Computed values

At the hybrid DFT (HSE06) level, Au2Ag2Sn (C2/c) shows a D(E) averaged from about 0.2 eV below to about 0.2 eV above E_F of 0.246 states/eV per atom. According to DFT (r2SCAN), CoAu2AgIn2 (R3m) has a calculated bandgap of 0.0 eV. At the DFT (r2SCAN) level, Bi2RuTiO6 (C2/m) (at 8 GPa) shows an atomic volume of 12 A^3/atom. According to r2SCAN+rVV10, MgNi2O4 (Fd-3m) has a D(E) averaged from about 0.4 eV below to about 0.4 eV above E_F of 0.454 states/eV per atom, a spin polarisation in the vicinity of the Fermi level of 99.95 % and a largest local spin magnetic moment μ_spin of 0.957 μB. According to DFT-PBEsol, UAsSe (P4/nmm) has a formation energy per atom of -0.9 eV atom⁻¹. At the hybrid DFT (HSE06) level, InAl2P2As (P3m1) shows a calculated bandgap of 1.5 eV. According to PET-OMAD-S (machine-learned potential), ordered PtIn0.75Ga0.25 (I4/mmm) (remark: without LO-TO splitting) has a highest-frequency Γ mode without LO–TO splitting of 197 cm⁻¹. At the DFT-PBEsol level, ordered In0.2Ga0.2Al0.6Sb (R3m) (ordered R3m structure with 7% unlike-atom pairs) shows a formation energy per atom of -0.1 eV atom⁻¹. At the DFT (r2SCAN) level, calcium iridate (CaIrO3) (P6322) (external pressure of 2 GPa) shows an atomic volume of 13 A^3/atom. In the lab, CaIrO3 (Cmcm) at ambient pressure shows a volume of 11.34 Å³/atom (diffraction). According to DFT-PBEsol, AuPt2CoGe2 (P-6m2) has a D(E) averaged from about 0.2 eV below to about 0.2 eV above E_F of 0.643 states/eV per atom. At the MACE-MPA-0 (machine-learned potential) level, ordered Zn0.5Cd0.5S0.75Se0.25 (Pmm2) shows an incompressibility of 55 GPa. At the DFT-PBEsol level, AuInSe2 (R-3m) shows a formation energy per atom of -0.2 eV atom⁻¹. According to DFT (r2SCAN), ZnRhTe (F-43m) has a ⟨v_F⟩ of 6.572 10⁵ m/s. According to PET-OMAD-S (machine-learned potential), MgIn2P2 (P63/mmc) has an incompressibility of 60 GPa. According to PET-OMat-S (machine-learned potential), FeCoAl (P3m1) has an incompressibility of 175 GPa. At the DFT (r2SCAN) level, SbNi2GaO6 (R3) shows a Voigt–Reuss–Hill shear modulus of 93.62 GPa, a Hill Young's modulus E_H of 243.7 GPa, a C11 of 344.3 GPa, a C12 of 154.2 GPa and a C13 of 136.3 GPa. According to BLYP, NbIr2 (P6/mmm) has an atomic volume of 16 A^3/atom. At the hybrid DFT (HSE06) level, CrMnSb2O8 (Cmmm) shows a calculated bandgap of 2.0 eV. According to MACE-MPA-0 (machine-learned potential), Ti2Co8NiGa (P3m1) has a formation energy per atom of -0.2 eV atom⁻¹. At the DFT (r2SCAN) level, Mo2Ir3Au3 (Pmmn) shows a formation energy per atom of 0.1 eV atom⁻¹. According to MACE-MPA-0 (machine-learned potential), ZrTa2Ti3Ge2Si (Amm2) has an atomic volume of 17 A^3/atom. According to rVV10, CB4Cl6O (R3m) (+1.5% shear deformation between [11-20] and [0001]) (remark: doubtful: two programs disagree under rVV10) has an electron effective mass of 2.14 mₑ. At the revPBE0 level, ordered Cs0.5K2.5P (P3m1) shows a calculated E_g^dir of 1.600 eV. According to MS2, Mg2Sn5S5Se2 (R3m) (-2.4% biaxial strain in the (10-10) plane) has a calculated bandgap of 0.0 eV.